Computed values

Experiment gives La2Ti2O7 (P21) a volume of 12.65 Å³/atom (diffraction). According to rev-vdW-DF2, La2Ti2O7 (Cmc21) has a mean atomic volume of 12.8 A^3/atom.